Simulation summary

| Formula | Space group | System | Theory | Remark | Volume [Å^3/atom] | experimental value |
|---|---|---|---|---|---|---|
| rhombohedral tellurium | R-3 | at 1.5 GPa | DFT (r2SCAN) | - | 33.8 | Te (P3121) at ambient pressure: volume 33.99 Å³/atom (diffraction) |
| AgCu2Al2 | Cm | - | mBEEF | - | 13.7 | - |
| CuAu-ordered copper indium sulfide | P-4m2 | - | PET-OMAD-S (machine-learned potential) | - | 20.8 | CuInS2 (I-42d): volume 21.22 Å³/atom (diffraction) |
| Ga5PBi2Sb2 | R3m | - | r2SCAN+D4 | - | 27.9 | - |
| Cd2HfO4 | C2/m | - | DFT (LDA) | - | 12.9 | - |
| zinc-blende CdTe | F-43m | - | DFT-PBEsol | - | 34.2 | volume 34.01 Å³/atom (diffraction) |
| orthorhombic MnGa | Cmcm | - | DFT-PBEsol | - | 13.1 | - |
| hexagonal CaAl2Si2 | P63/mmc | - | DFT-PBEsol | - | 20.6 | CaAl2Si2 (P-3m1): volume 21.11 Å³/atom (diffraction) |
| orthorhombic Hf2Ti2CN | Cmmm | - | OFR2 | - | 14.1 | - |
| InGeTe2 | R-3m | -1.5% biaxial strain in the (0001) plane | DFT-PBEsol | - | 27.1 | - |
| rhombohedral V2RhC | R3m | - | HISS | - | 11.0 | - |
| trigonal TiMoS2Te2 | P3m1 | - | r2SCAN+D3(BJ) | - | 22.3 | - |
| rhombohedral Ti2Ru3P2 | R3m | - | r2SCAN-L | - | 14.3 | - |
| rhombohedral WRu3Si4 | R3 | - | DFT (r2SCAN) | - | 13.3 | - |
| cubic mercuric telluride | F-43m | +2.4% biaxial strain in the (001) plane | rVV10 | - | 37.8 | unstrained HgTe (F-43m): volume 33.85 Å³/atom (diffraction) |
| MgGa2SnO6 | R3 | - | MACE-MPA-0 (machine-learned potential) | - | 10.8 | - |
| orthorhombic Au4PdSn3 | Pmm2 | - | r2SCAN+SOC | - | 21.5 | - |
| MgCd2Zn2O5 | R3m | -1% biaxial strain in the (10-10) plane | DFT (r2SCAN) | - | 13.3 | - |
| cubic Pb3SnO | Pm-3m | - | rMS-RPBEl | - | 25.8 | - |
| tetragonal PdAgSn4 | P4/mmm | - | HISS+SOC | - | 23.9 | - |
| RbO4Cl | I-42m | - | DFT (r2SCAN) | - | 19.2 | RbO4Cl (Pnma): volume 16.82 Å³/atom (diffraction) |
| rhombohedral Pd3InSnBi | R3 | - | MACE-MPA-0 (machine-learned potential) | - | 21.1 | - |
| chalcopyrite Ga0.5Al0.5N | - | - | DFT (r2SCAN) | - | 10.9 | - |
| AlBAs2 | R3m | -2% uniaxial strain along [1-100] | CHGNet 0.3.0 (machine-learned potential) | doubtful: it relaxed to a cell whose proportions differ from the given one's by over 8% | 18.0 | - |